Computed values

compound; symmetry; system; theory; remark; result; measured
Ga4Cd; C2/m, No. 12; -; BLYP; doubtful: it relaxed to a cell whose proportions differ from the given one's by over 8%; density of states within about 0.2 eV of the Fermi level 0.407 states/eV per atom; -
Y2W2Se9; P-1, No. 2; -; DFT (PBEsol); doubtful: the gap is so narrow that the bands may be inverted; mean electron mass 1.54 electron masses; -
SrIrRhSe6; P312; -; r2SCAN meta-GGA; -; energy of formation -0.59 eV per atom; -
Ga2Al3N5; Imm2, No. 44; pressure: 10 GPa; PET-OMat-S (machine-learned potential); -; "mean lattice thermal conductivity at 300 K 114.7 W/(m K); mean lattice thermal conductivity at 300 K with a single isotope of each element 122.2 W/(m K)"; -
BaO2; Cmcm, No. 63; -3.6% [010] uniaxial strain, lateral dimensions fixed; DFT-LDA; -; "mean electronic relative permittivity 3.289; long-wavelength refractive index (mean over directions) 1.814"; unstrained BaO2 (I4/mmm): refractive index 1.85 (at 589 nm, greatest principal value)
O1-NiO2; P-3m1; +0.8% uniaxial strain along [1-100]; SevenNet-0+D3(BJ) (machine-learned potential); without LO-TO splitting; top optical phonon 525 cm⁻¹; -
RbB2NbO6; R-3, No. 148; -; DD-r²SCANH; -; theoretical band gap 5.32 eV; -
NaIrSe2; R-3m, No. 166; -; DFT (PBEsol); -; "lowest optical phonon at the zone centre (negative if imaginary) 106.2 cm⁻¹; mean lattice thermal conductivity at 300 K 4.396 W/(m K); lattice thermal conductivity across the c axis at 300 K 5.990 W/(m K); lattice thermal conductivity along the c axis at 300 K 1.208 W/(m K); mean lattice thermal conductivity at 300 K with a single isotope of each element 4.449 W/(m K)"; -
Y3AlN; Pm-3m; -; LAK; -; density of states within about 0.2 eV of the Fermi level 0.401 states/eV per atom; -
fluorite CdF2; Fm-3m, No. 225; -; AM05; -; theoretical band gap 3.08 eV; band gap 8.0 eV (approximate value)
HfTiGe4; Amm2, No. 38; ε_biax = -1.2% in the (001) plane; r2SCAN meta-GGA; -; "longest distance from Ti to its first shell of neighbours 3.014 Å; strain normal to the (001) plane 0.932 %"; -
TiAlO3; R-3, No. 148; -; DFT-LDA; -; net moment 0.20 μB per atom; -
K2Na2TiTe4; C222, No. 21; -; DFT (PBEsol); -; volume 39.1 Å³ per atom; -
Ag2Cu5Al; I4/mmm, No. 139; -; MACE-MPA-0 (machine-learned potential); -; volume 13.8 Å³ per atom; -
MoN; P-62m, No. 189; -; SevenNet-l3i5 (machine-learned potential); -; volume 10.8 Å³ per atom; MoN (P63mc): volume 10.01 Å³/atom (diffraction)
Si4C3Ge; P-43m, No. 215; (001) biaxial strain, ε∥ = +3%, ε⊥ = 0; DFT (PBEsol); -; "energy relative to the unstrained cell 25.24 meV/atom; mean in-plane stress, positive in tension 10.10 GPa"; -
InGa4P3As2; R3m, No. 160; pressure: 1.5 GPa; GFN1-xTB (tight binding); without LO-TO splitting; top optical phonon 375 cm⁻¹; -
BaAg2Br8; I422, No. 97; -; r2SCAN meta-GGA; "doubtful: it relaxed to a cell whose proportions differ from the given one's by over 8%; without LO-TO splitting"; top optical phonon 244 cm⁻¹; -
AcZn2PN4; I-42m, No. 121; -; DFT (PBEsol); -; "elastic constant C13 123.3 GPa; elastic constant C33 177.4 GPa; elastic constant C44 84.17 GPa; Poisson's ratio (Hill average) 0.303; longitudinal speed of sound in a polycrystal 5.861 km/s; transverse speed of sound in a polycrystal 3.115 km/s"; -
NaBrF2; P6_3/mmc, No. 194; -; r2SCAN meta-GGA; -; static permittivity 6.3; -
LaThSe4Cl4; C2, No. 5; -; rev-vdW-DF2; -; energy of formation -1.68 eV per atom; -
SrPd5; P6/mmm, No. 191; -; DFT (PBEsol); without LO-TO splitting; top optical phonon 253 cm⁻¹; -
Ga2TeS; C2/m, No. 12; -; r²SCAN+D3(BJ); -; volume 26.6 Å³ per atom; -
MgGa2GeN4; I-42m, No. 121; -; r2SCAN meta-GGA; -; hole mass (harmonic mean over directions) 0.559 m_e; -